DFT results

1. zinc-blende ZnS in F-43m, (110) surface, 9.5 Å film: DFT-PBEsol ionization energy 6.03 eV; vs measured: ionisation energy 7.5 eV ((110) face, photoemission)
2. Sb2STe2(010) surface in C2/m, no. 12, t_film = 6.2 Å: DFT-PBE ionization energy 4.76 eV
3. Ag2S (disilver sulfide) in Cmcm, no. 63, (100) facet, t_film = 4.6 Å: DFT-PBE ionization energy 5.61 eV
4. SiGe2N4(010) surface in P21/m, no. 11, t_film = 4.5 Å: HSE06@PBE ionization energy 6.82 eV
5. ZrGeO4 (zirconium orthogermanate), (001) surface slab, thickness: approx. 11 Å: HSE06@PBE ionization energy 8.82 eV
6. WMoSe4 in C2/m, no. 12, nanosheet, 1-layer slab: PBE+D3(BJ) ionization energy 5.17 eV
7. NaCl-type rubidium bromide(110) surface, t_film = 9.7 Å: PBE+D3 ionization energy 5.49 eV
8. WSTe in R3m, no. 160, nanosheet, 1-layer slab: vdW-DF (remark: doubtful) ionization energy 4.43 eV
9. GaAlNAs(11-20) surface in P3m1, no. 156, t_film = 7.1 Å: RPBE ionization energy 4.89 eV
10. CsCl (caesium chloride) in Pm-3m, no. 221, (110) facet, t_film = 16.8 Å: DFT-PBE ionization energy 5.44 eV; vs measured: CsCl (Pm-3m): ionisation energy 7.71 eV (photoelectric threshold)
11. SnO2 (tin(IV) oxide) in P3121, no. 152, (0001) facet, t_film = 10.4 Å: PBE+D3(BJ) ionization energy 7.21 eV; vs measured: SnO2 (P42/mnm): ionisation energy 7.9 eV
12. Sc3Al2N5(100) surface in C2/m, no. 12, t_film = 8.8 Å: DFT-r2SCAN ionization energy 4.06 eV